Calculated properties

BEEF-vdW predicts that orthorhombic CS2 (Cmce, orthorhombic) (at 4 GPa) (remark: without LO-TO splitting) has a maximum zone-center phonon frequency (no LO-TO splitting) of 1545 cm^-1. In experiments on CS2 (Cmce) at ambient pressure, the highest zone-centre phonon is 1530 cm⁻¹ (ATR infrared). PET-OMat-S (machine-learned potential) predicts that cubic Pb2ZnWO6 (Fm-3m, cubic) (remark: without LO-TO splitting) has a maximum zone-center phonon frequency (no LO-TO splitting) of 809 cm^-1. PET-OMat-S (machine-learned potential) predicts that orthorhombic FeGa2 (Fddd, orthorhombic) (remark: without LO-TO splitting) has a maximum zone-center phonon frequency (no LO-TO splitting) of 282 cm^-1. PBEsol gives cubic MgZrIrAl (F-43m, cubic) (remark: without LO-TO splitting) a maximum zone-center phonon frequency (no LO-TO splitting) of 337 cm^-1. PBEsol predicts that tetragonal VIrCoGe (P4mm, tetragonal) (remark: without LO-TO splitting) has a maximum zone-center phonon frequency (no LO-TO splitting) of 288 cm^-1. PBEsol predicts that orthorhombic CsNa4Cl5 (Immm, orthorhombic) (remark: without LO-TO splitting) has a maximum zone-center phonon frequency (no LO-TO splitting) of 224 cm^-1. PBEsol predicts that trigonal MgPtF6 (P-31c, trigonal) (remark: without LO-TO splitting) has a maximum zone-center phonon frequency (no LO-TO splitting) of 642 cm^-1. EAM (force field) predicts that tetragonal Ta5MoCo4 (P4/mmm, tetragonal) (remark: without LO-TO splitting) has a maximum zone-center phonon frequency (no LO-TO splitting) of 224 cm^-1. PET-OMat-S (machine-learned potential) predicts that rhombohedral Ga4Al3NAs6 (R3m, rhombohedral) (remark: without LO-TO splitting) has a maximum zone-center phonon frequency (no LO-TO splitting) of 557 cm^-1. rVV10 predicts that CO2 (P42/mnm) (remark: without LO-TO splitting) has a maximum zone-center phonon frequency (no LO-TO splitting) of 2274 cm^-1. Measurements on CO2 (alpha-CO2 (cubic), Pa-3) find a highest zone-centre phonon of 2344 cm⁻¹ (film, 65 K, infrared transmission spectroscopy). PET-MAD-S 1.6 (machine-learned potential) gives tetragonal Ta8Pt (I4/mmm, tetragonal) (remark: without LO-TO splitting) a maximum zone-center phonon frequency (no LO-TO splitting) of 163 cm^-1. SevenNet-l3i5 (machine-learned potential) gives monoclinic Cs3NaO8 (C2/m, monoclinic) (remark: without LO-TO splitting) a maximum zone-center phonon frequency (no LO-TO splitting) of 1159 cm^-1. PBEsol gives trigonal AuPd2InSn4 (P-3m1, trigonal) (remark: without LO-TO splitting) a maximum zone-center phonon frequency (no LO-TO splitting) of 192 cm^-1. PBEsol gives Hg2ZnTe3 (I4/mmm) (remark: without LO-TO splitting) a maximum zone-center phonon frequency (no LO-TO splitting) of 117 cm^-1. PET-MAD-S 1.6 (machine-learned potential) predicts that trigonal MgHg4Zn3S8 (P3m1, trigonal) (remark: without LO-TO splitting) has a maximum zone-center phonon frequency (no LO-TO splitting) of 379 cm^-1. r2SCAN gives HfSiO4 (F-43m) (+1.2% uniaxial strain along [110]) (remark: without LO-TO splitting) a maximum zone-center phonon frequency (no LO-TO splitting) of 1081 cm^-1. Experimentally, unstrained HfSiO4 (I41/amd) has a highest zone-centre phonon of 1018 cm⁻¹ (Raman spectroscopy). PBEsol predicts that hexagonal CrFeB4 (P6/mmm, hexagonal) (remark: without LO-TO splitting) has a maximum zone-center phonon frequency (no LO-TO splitting) of 917 cm^-1. PET-OMAD-S (machine-learned potential) gives ScTiP2 (P4/mmm) (remark: without LO-TO splitting) a maximum zone-center phonon frequency (no LO-TO splitting) of 414 cm^-1. MACE-MPA-0 (machine-learned potential) predicts that tetragonal Nb3TaCo4 (P4/mmm, tetragonal) (remark: doubtful: it relaxed to a cell whose proportions differ from the given one's by over 8%; without LO-TO splitting) has a maximum zone-center phonon frequency (no LO-TO splitting) of 209 cm^-1. PET-OMat-S (machine-learned potential) gives orthorhombic Au2CdSiS4 (Pmn2_1, orthorhombic) (remark: without LO-TO splitting) a maximum zone-center phonon frequency (no LO-TO splitting) of 483 cm^-1. MACE-MPA-0 (machine-learned potential) gives Zn7S5Se2 (C2/m) (remark: without LO-TO splitting) a maximum zone-center phonon frequency (no LO-TO splitting) of 252 cm^-1. SevenNet-l3i5 (machine-learned potential) predicts that trigonal Mo2IrO6 (P-3m1, trigonal) (remark: not the ground state; doubtful: it relaxed to a cell whose proportions differ from the given one's by over 8%; without LO-TO splitting) has a maximum zone-center phonon frequency (no LO-TO splitting) of 587 cm^-1. PBEsol predicts that weberite-type La3NbO7 (Pnma, orthorhombic) (+2.4% biaxial strain in the (100) plane, other dimensions held) (remark: without LO-TO splitting) has a maximum zone-center phonon frequency (no LO-TO splitting) of 813 cm^-1. r2SCAN predicts that tetragonal CePdAs2 (P4/nmm, tetragonal) (remark: without LO-TO splitting) has a maximum zone-center phonon frequency (no LO-TO splitting) of 198 cm^-1. r²SCAN+D3(BJ) predicts that C8H6Se2 (P21/c) (remark: without LO-TO splitting) has a maximum zone-center phonon frequency (no LO-TO splitting) of 3238 cm^-1. r2SCAN predicts that VMnCo6 (P-6m2) (remark: without LO-TO splitting) has a maximum zone-center phonon frequency (no LO-TO splitting) of 319 cm^-1. PET-MAD-S 1.6 (machine-learned potential) gives rhombohedral Ta3MoC4 (R-3m, rhombohedral) (remark: without LO-TO splitting) a maximum zone-center phonon frequency (no LO-TO splitting) of 631 cm^-1. AM05 gives trigonal Sn3SeTe2 (P-3m1, trigonal) (-1% uniaxial strain along [0001]) (remark: without LO-TO splitting) a maximum zone-center phonon frequency (no LO-TO splitting) of 143 cm^-1. PBEsol gives rhombohedral LiBiO3 (R3c, rhombohedral) (on the lattice of LiNbO3) (remark: without LO-TO splitting) a maximum zone-center phonon frequency (no LO-TO splitting) of 668 cm^-1. SevenNet-l3i5+D3(BJ) (machine-learned potential) predicts that monoclinic C2H3AuClN (P2_1/m, monoclinic) (at 2 GPa) (remark: without LO-TO splitting) has a maximum zone-center phonon frequency (no LO-TO splitting) of 3002 cm^-1. r²SCAN+rVV10 gives orthorhombic PbMgSe2 (Pmmn, orthorhombic) (remark: without LO-TO splitting) a maximum zone-center phonon frequency (no LO-TO splitting) of 337 cm^-1. PBEsol gives tetragonal NaInGa4Se8 (P-42m, tetragonal) (remark: without LO-TO splitting) a maximum zone-center phonon frequency (no LO-TO splitting) of 295 cm^-1.